According to r2SCAN0, LuNaS2 (space group No. 166) has a calculated least direct gap of 5.34 eV.
According to r2SCAN0, α-Mn3O4 has an isotropic shear modulus of 56.0 GPa, an isotropic Young's modulus of 150 GPa, an isotropic Poisson's ratio of 0.339, an elastic constant C11 of 304 GPa, an elastic constant C12 of 87.1 GPa and an elastic constant C13 of 115 GPa.
In the lab, SnCsI3 (Pnma) shows a volume of 43.59 Å³/atom (300 K, diffraction). At the r2SCAN meta-GGA level, Y-SnCsI3 shows a volume of 45 Å³ per atom.
At the B3LYP level, K2Te (space group No. 225) shows a calculated band gap of 3.2 eV.
When ZnSb2O6 (P42/mnm) is measured, a = 4.664, c = 9.263 Å (trirutile). At the SCAN level, ordoñezite (ZnSb2O6) shows a lattice constant a of 4.681 Å and a lattice constant c of 9.295 Å.
As measured, InAgO2 (R-3m) has a volume of 14.63 Å³/atom (diffraction). According to r2SCANh, 3R-InAgO2 has a volume of 15 Å³ per atom.
According to revPBE+D3, L12 Pt3Lu has a net magnetic moment of 0.0 μB per atom.
According to r2SCAN+rVV10, Heusler GaVMn2 has a cohesive energy of 4.05 eV per atom.
According to r2SCANh, IrCaO3 (space group No. 63) has a calculated least direct gap of 1.15 eV.
In the lab, PbSe (Fm-3m) shows a refractive index of 4.6 (at 3000 nm). According to r2SCAN meta-GGA, rock-salt PbSe (based on the r²SCAN-rVV10 crystal structure) (remark: of the electrons alone, at long wavelengths) has a refractive index of 4.19 and a birefringence of 0.000.
Experimentally, VLuO4 (I41/amd) has a highest zone-centre phonon of 899 cm⁻¹ (Raman). At the r2SCAN+rVV10 level, zircon VLuO4 (remark: without LO-TO splitting) shows a highest zone-center phonon frequency of 929 cm⁻¹.
As measured, VSe2 (P-3m1) has a bulk modulus of 46.5 GPa (1T trigonal, 300 K, high-pressure powder x-ray diffraction). According to rev-vdW-DF2, Reuss's bound, as under hydrostatic pressure, 1T-VSe2 (space group No. 164) has a bulk modulus of 36 GPa.
At the HLE17 level, Bi2Mg2Ca (space group No. 164) (based on the r²SCAN-rVV10 crystal structure) shows a calculated least direct gap of 1.17 eV.
At the DFT (PBEsol) level, SrGe2 (space group No. 164) shows a formation energy of -0.5 eV per atom.
Experiment gives CoS2 (Pa-3) a = 5.52 Å (pyrite type). According to DFT (PBEsol), CoS2 (space group No. 205) has a lattice constant a of 5.398 Å.
At the QSGW level, spinel Ge3N4 (with r2SCAN cell and atomic positions) shows a calculated least direct gap of 4.33 eV.
According to RPBE, HoPO4 (space group I41/amd) has a highest phonon at Γ with LO-TO splitting of 1119 cm⁻¹.
Experiment gives ZrAl2 (P63/mmc) a formation enthalpy of -147 kJ/mol (give or take 0.024, at 298 K, from a review of thermodynamic studies). At the LAK level, C14 ZrAl2 (space group P63/mmc) shows a formation energy of -0.6 eV per atom.
At the r2SCANh level, marokite (Mn2CaO4) (remark: in its own antiferromagnetic order) shows a net magnetic moment of 0.0 μB per atom.
At the HSE06 hybrid DFT level, TeI4 (space group No. 141) shows a calculated least direct gap of 2.74 eV.
According to MACE-MPA-0 (a learned potential that was trained on PBE), at its own relaxed structure and not DFT's, LiBH4 (space group Pnma) has a volume of 9 Å³ per atom.
According to r2SCAN meta-GGA, CeWO4Cl (space group Pc) has a spin moment of Ce of 0.95 μB.
Experimentally, ZrC (Fm-3m) has a = 4.688 Å. According to revPBE+D3, rock-salt ZrC (space group No. 225) has a lattice constant a of 4.658 Å.
Experimentally, La2O3 (P-3m1) has a bulk modulus of 113 GPa (powder, high-pressure equation of state). According to revTPSS, Reuss's bound, as under hydrostatic pressure, A-type La2O3 has a bulk modulus of 111 GPa.
As measured, ZnGdCsTe3 (Cmcm) has a volume of 35.98 Å³/atom (153 K, diffraction). According to DFT-LDA, ZnGdCsTe3 (space group No. 63) has a volume of 34 Å³ per atom.
Measurements on Th2Se5 (Pbcn) find a volume of 24.07 Å³/atom (diffraction). According to DFT (PBE), Th2Se5 (space group No. 60) has a volume of 25 Å³ per atom.
At the B3LYP level, pyrite-type MnS2 (remark: in its own antiferromagnetic order) shows a net magnetic moment of 0.0 μB per atom.
In the lab, Rh2O3 (R-3c) shows a = 5.127 Å (I, corundum, 298 K). According to optB86b-vdW, Rh2O3 (space group No. 167) has a lattice constant a of 5.155 Å and a lattice constant c of 13.872 Å.
At the AM05 level, α-CoI2 (remark: it relaxed far from the starting structure) shows a volume of 47 Å³ per atom.
Experimentally, NbInSr2O6 (P21/c) has a = 5.733, b = 5.748 Å (X-ray powder diffraction, on the paper's own axes). According to HSE06 hybrid DFT, NbInSr2O6 (space group No. 14) has a lattice constant a of 5.717 Å, a lattice constant b of 5.760 Å, a lattice constant c of 9.921 Å and a cell angle β of 125.27 degrees.
As measured, RbTiO5P (Pna21) has a = 12.995, b = 6.518, c = 10.582 Å (diffraction, on the paper's own axes). According to r2SCAN+D4, RTP (RbTiO5P) has a lattice constant a of 12.944 Å, a lattice constant b of 6.507 Å and a lattice constant c of 10.524 Å.
At the revPBE+D3 level, cryolite-type YK3F6 (space group No. 14) shows a formation energy of -3.4 eV per atom.